Simulation summary

[r2SCAN+rVV10] cubic Rb2Te, (111) surface: ionization energy = 3.43 eV [lab value: Rb2Te (phase not stated): ionisation energy = 3.7 eV (photoemission threshold)]
[r²SCAN] MnCoAs in Pnma: maximum local moment m_max = 3.69 μ_B, saturation magnetisation μ_0M_s = 0.90 T, unsigned degree of spin polarisation at E_F = 7 %, energetic preference for ferromagnetism over the lowest-lying alternative ordering = 31 meV per magnetic atom
[r2SCAN+D4] CdGaBiSe in P-6m2: volume = 29.4 Å³ per atom
[r²SCAN] Hf2FeAl3 in P4332: net spin moment = 0.00 μ_B/atom
[rev-vdW-DF2] Si2Te3 in R-3: volume = 32.2 Å³ per atom
[r²SCAN] Na4Mg4Pb3 in I-4m2: calculated band gap E_g = 0.00 eV
[r²SCAN] MnFeB in Fddd: calculated band gap E_g = 0.00 eV
[r2SCAN+rVV10] MgSe in Pm-3n: compression modulus = 40 GPa [lab value: MgSe (Fm-3m): bulk modulus = 62.8 GPa (powder, energy-dispersive X-ray diffraction under pressure)]
[r²SCAN] Zn3Mo2N4 in P3m1: volume = 11.3 Å³ per atom
[HSE06] IrSbP in P21212: calculated band gap E_g = 0.69 eV
[r²SCAN] Ir3Cu5 in P4/n: net spin moment = 0.00 μ_B/atom
[r²SCAN] Ti3BO in Cmcm: rigidity modulus = 128 GPa, elastic modulus = 318 GPa
[r2SCAN+U] VO2·H2O in C2/c: E_f = -1.73 eV per atom
[the RPA on formation and cohesion (on r2SCAN's orbitals)] Be3Al2C3 in R3m: formation energy in the random phase approximation = -0.23 eV per atom, RPA cohesive energy = 4.90 eV per atom
[r²SCAN] In3C in P-3: volume = 23.9 Å³ per atom
[r²SCAN] Sr3Au2O4 in Pnnm: volume = 18.1 Å³ per atom
[r²SCAN] Al4As2Se3 in Cc: volume = 24.3 Å³ per atom
[r2SCAN+rVV10] ordered AlGe0.75Si0.25Se in Pm: rigidity modulus = 23 GPa, elastic modulus = 57 GPa
[r²SCAN] Tb3FeCr2Te4 in P4mm: E_f = -0.74 eV per atom
[r2SCAN+rVV10] GaGeF7 in C222_1: calculated band gap E_g = 4.79 eV
[r²SCAN] MnCuAs in P4/nmm: net spin moment = 0.00 μ_B/atom
[r2SCAN+rVV10] ScCoPdIn in P4/nmm: ρ = 8.33 g/cm^3, signed distance to the hull of all other phases (positive above) = 30 meV atom⁻¹, cohesion energy = 4.66 eV per atom, DOS(E_F) = 0.38 per eV per atom
[HSE06] Be(NO3)F in P2_12_12_1: calculated band gap E_g = 5.76 eV
[r²SCAN] Mn3Ir in I4/mmm: ρ = 10.65 g/cm^3, signed distance to the hull of all other phases (positive above) = 9 meV atom⁻¹, cohesion energy = 4.56 eV per atom, DOS(E_F) = 0.56 per eV per atom [lab value: Mn3Ir (L12 (AuCu3 type), Pm-3m): density = 11070 kg/m³]